Simulation summary

According to HSE06+D3, SO2 (sulfur dioxide) (P21) (at p = 1 GPa) has a unit-cell edge length a of 3.942 Å, a lattice parameter b of 4.305 Å, a lattice parameter c of 6.286 Å, a crystallographic density Dx of 2.042 g/cm^3, an avg. NN distance rNN of 1.423 Å and a shortest O–neighbor distance in the first coordination shell of 1.423 Å. In the lab, SO2 (phase not stated) at ambient pressure shows a density of 1.928 g/cm³ (82 K).
According to TASK, Ag8V (I4/mmm) has a density of states within about 0.2 eV of the Fermi energy of 0.420 states/eV per atom, a spin polarization near the Fermi level of 37.64 % and a maximum local spin moment of 3.014 μB.
According to DFT-PBEsol, SnZnTi (P63/mmc) (remark: doubtful: the cell is unstable against strain in DFT) has an elastic modulus C11 of 104.7 GPa, an elastic modulus C12 of 127.9 GPa, an elastic modulus C13 of 74.12 GPa, an elastic modulus C33 of 173.2 GPa and an elastic modulus C44 of 65.78 GPa.
At the PET-OMAD-S (machine-learned potential) level, TiSn2O4 (P42/mbc) (uniaxial strain ε = -1.5% along [110]) shows a strain energy of 1.029 meV per atom and a uniaxial stress (tension positive) of -1.523 GPa.
According to GW (G0W0@PBEsol), GaRhLi2 (F-43m) (-2.4% isotropic strain within the (001) plane) has a density of states within about 0.2 eV of the Fermi energy of 0.333 states/eV per atom and an average electron speed at the Fermi level of 7.564 10⁵ m/s.
According to TM, Bi2Ga2S5 (P-3m1) has a density of states within about 0.2 eV of the Fermi energy of 0.164 states/eV per atom.
At the r²SCAN+D3(BJ) level, C28H12F4N4O2S2 (P-1) shows a theoretical E_gap of 0.36 eV.
According to DFT-PBEsol, SrAg3Al2 (P6/mmm) has a density of states within about 0.2 eV of the Fermi energy of 0.483 states/eV per atom, a G_VRH of 30.68 GPa, a Young's modulus (Voigt–Reuss–Hill average) of 81.23 GPa, an elastic modulus C11 of 103.2 GPa, an elastic modulus C12 of 57.99 GPa and an elastic modulus C13 of 59.89 GPa.
According to SOGGA11, Cu4ZnPb (P-1) (remark: doubtful: it includes the strain energy of another functional's geometry) has a heat of formation of 0.11 eV atom⁻¹.
At the optB86b-vdW level, ZnRu3Zr8 (P4/mmm) (remark: doubtful: it includes the strain energy of another functional's geometry) shows a heat of formation of -0.36 eV atom⁻¹.
At the hybrid DFT (HSE06) level, TlSbF6 (R-3) shows a crystallographic density Dx of 5.142 g/cm^3, an avg. NN distance rNN of 2.040 Å, a unit-cell edge length a of 7.821 Å, a lattice parameter c of 8.049 Å and a minimum Tl–neighbor distance d_min of 3.031 Å. In the lab, TlSbF6 (R-3) shows a = 7.67 Å (powder X-ray diffraction).
According to hybrid DFT (HSE06), GaCr2 (I4/mcm) (remark: doubtful: it includes the strain energy of another functional's geometry) has a heat of formation of 1.04 eV atom⁻¹.
According to DFT (LDA), Sc3Rh2Ag3 (P-62m) has a theoretical E_gap of 0.00 eV.
At the DFT-PBEsol level, FeTa (Pm-3m) (all spins aligned parallel) shows a unit-cell edge length a of 3.027 Å, a crystallographic density Dx of 14.18 g/cm^3 and an avg. NN distance rNN of 2.621 Å.
According to DFT (r2SCAN), PbPtBa (P213) (at the lattice parameters of BaPtGe) has an avg. NN distance rNN of 2.741 Å and an average distance from the Pb site to its 3 nearest neighbors of 2.537 Å.
According to r²SCAN+D3(BJ), CuSeF (C2/m) has an avg. NN distance rNN of 2.021 Å, a unit-cell edge length a of 5.229 Å and a mean first-shell distance at the Se site of 2.197 Å.